{"formula": "MgZn5S3Se3", "sg": "P3m1, no. 156", "xc": "r²SCAN-L", "cell volume per atom [Å³ per atom]": 21.8}
{"formula": "Sr2ScTaO6", "sg": "R-3, no. 148", "xc": "r²SCAN+D3(BJ)-ATM", "formation enthalpy [eV atom⁻¹]": -3.55}
{"formula": "Zn6HgSe3Te4", "sg": "R3m", "case": "on the lattice of Cd6HgSe3Te4", "xc": "MACE-MPA-0 (machine-learned potential)", "frequency of the lowest Γ-point optical mode (negative values denote imaginary frequencies) [cm-1]": 14.85}
{"formula": "PdCuZnAl", "sg": "P4mm", "xc": "HSE06", "theoretical band gap [eV]": 0.00}
{"formula": "Sr2Au2ZnSi5", "sg": "Amm2, no. 38", "case": "+1% [100] uniaxial strain, lateral dimensions fixed", "xc": "PBEsol", "density of states within about 0.2 eV of the Fermi energy [states/eV per atom]": 0.364, "energy relative to the unstrained structure [meV/atom]": 0.633, "uniaxial normal stress (compression negative) [GPa]": 1.094}
{"formula": "VTe4", "sg": "C2/c", "xc": "r²SCAN+D3(BJ)", "magnetic moment per atom [μB per atom]": 0.20}
{"formula": "Ga4Al3NP6", "sg": "R3m, no. 160", "xc": "r²SCAN0", "theoretical band gap [eV]": 2.12}
{"formula": "rutile hafnia", "case": "under biaxial strain of -1% in the (001) plane", "xc": "r2SCAN", "remark": "without LO-TO splitting", "top zone-centre optical mode [cm-1]": 832, "measured": "unstrained HfO2 (P21/c): highest zone-centre phonon = 773 cm⁻¹ (Raman scattering)"}
{"formula": "ordered Ba2Sb0.75P0.25", "sg": "Amm2, no. 38", "xc": "r²SCAN+SOC", "cell volume per atom [Å³ per atom]": 41.7}
{"formula": "In2BiSbSe4", "sg": "P2/m, no. 10", "xc": "vdW-DF2", "remark": "without LO-TO splitting", "top zone-centre optical mode [cm-1]": 130}
{"formula": "HfTaC2", "sg": "Pmmn, no. 59", "xc": "WC", "theoretical band gap [eV]": 0.00}
{"formula": "Mo3TeS8", "sg": "R-3m, no. 166", "xc": "rev-vdW-DF2", "density of states within about 0.4 eV of the Fermi energy [states/eV per atom]": 0.683, "spin polarization around the Fermi energy [%]": 7.49, "maximum local spin moment [μ_B]": 0.499}
{"formula": "HfRh2Ni", "sg": "P4/mmm, no. 123", "xc": "HSE06", "Debye temperature from elastic constants [K]": 407.9}
{"formula": "CrIrTe", "sg": "Cmcm, no. 63", "xc": "vdW-DF2", "density of states within about 0.2 eV of the Fermi energy [states/eV per atom]": 0.419}
{"formula": "rocksalt zirconium nitride", "sg": "Fm-3m, no. 225", "case": "[001] axis strained uniaxially by -1.2%", "xc": "HSE06", "theoretical band gap [eV]": 0.00, "measured": "unstrained ZrN (NaCl type, Fm-3m): band gap = 0 eV (a metal, no gap)"}
{"formula": "AlB2N3", "sg": "Imm2, no. 44", "xc": "r2SCAN", "Voigt–Reuss–Hill shear modulus [GPa]": 228.7, "aggregate Young's modulus Y (VRH) [GPa]": 549.9, "isotropic Poisson ratio (VRH)": 0.202, "Vickers hardness (empirical model) [GPa]": 34.53, "polycrystalline longitudinal elastic wave velocity v_l [km s⁻¹]": 13.32}
{"formula": "Mn2AlB2 MAB phase", "sg": "Cmmm", "case": "+3% biaxial strain in the (001) plane, other dimensions held", "xc": "BEEF-vdW", "magnetic moment per atom [μB per atom]": 0.19}
{"formula": "TiMo3", "sg": "Fm-3m, no. 225", "xc": "r²SCAN-L", "density of states within about 0.2 eV of the Fermi energy [states/eV per atom]": 0.829, "mean magnitude of the group velocity on the Fermi surface [10⁵ m/s]": 5.385}
{"formula": "CuPt-ordered Ga0.5Al0.5As", "sg": "R3m, no. 160", "xc": "LAK", "cell volume per atom [Å³ per atom]": 24.4}
{"formula": "Cr2NiPtN", "sg": "P4/mmm, no. 123", "xc": "rev-vdW-DF2", "magnetic moment per atom [μB per atom]": 0.83}
{"formula": "Ba3InO", "sg": "Pm-3m, no. 221", "xc": "PBEsol", "frequency of the lowest Γ-point optical mode (negative values denote imaginary frequencies) [cm-1]": 36.61}
{"formula": "In4Sb3P", "sg": "Cm", "case": "-1% uniaxial strain along [001]", "xc": "PBEsol", "frequency of the lowest Γ-point optical mode (negative values denote imaginary frequencies) [cm-1]": 26.20}
{"formula": "ZnGeSe2", "sg": "R3m, no. 160", "xc": "HSE06", "theoretical band gap [eV]": 1.62}
{"formula": "Ag2CoAl3", "sg": "P4/mmm, no. 123", "xc": "PBEsol", "cell volume per atom [Å³ per atom]": 14.4}
{"formula": "Pd2B", "sg": "Pnnm, no. 58", "xc": "PBEsol", "density of states within about 0.2 eV of the Fermi energy [states/eV per atom]": 0.268}
{"formula": "SrPdAl3", "sg": "I4mm", "case": "+3.38% shear strain between [001] and [110]", "xc": "LAK", "density of states within about 0.2 eV of the Fermi energy [states/eV per atom]": 0.406}
{"formula": "ordered Sr0.8Ba0.2Te", "sg": "I4/mmm, no. 139", "xc": "revM06", "theoretical min. direct gap [eV]": 3.775}
{"formula": "V4WAl", "sg": "P4/mmm", "xc": "r2SCAN", "unit cell dimension a [Å]": 3.081, "lattice constant c [Å]": 8.823, "D_calc [g/cm3]": 8.219, "average nearest-neighbor distance [Å]": 2.588, "mean bond length at the W site for 14-fold coordination [Å]": 2.815}
{"formula": "Mo3Ir", "sg": "Pm-3n", "case": "+2% uniaxial strain along [111]", "xc": "HSE12", "cell volume per atom [Å³ per atom]": 15.1}
{"formula": "potassium phosphide", "sg": "P63/mmc, no. 194", "xc": "r2SCAN", "cell volume per atom [Å³ per atom]": 35.0}
{"formula": "LaNi2Si", "sg": "R-3m, no. 166", "xc": "rev-vdW-DF2", "mean magnitude of the group velocity on the Fermi surface [10⁵ m/s]": 4.230}
{"formula": "2H delafossite silver aluminate", "xc": "r2SCAN", "frequency of the lowest Γ-point optical mode (negative values denote imaginary frequencies) [cm-1]": 47.63, "lattice thermal conductivity (κ_xx + κ_yy + κ_zz)/3 at 300 K [W/(m·K)]": 43.40, "κ_lat ⊥ c at 300 K [W/(m·K)]": 46.63, "lattice thermal conductivity κ_L along c at 300 K [W/(m·K)]": 36.95, "directionally averaged lattice thermal conductivity at 300 K without isotope scattering [W/(m·K)]": 43.98}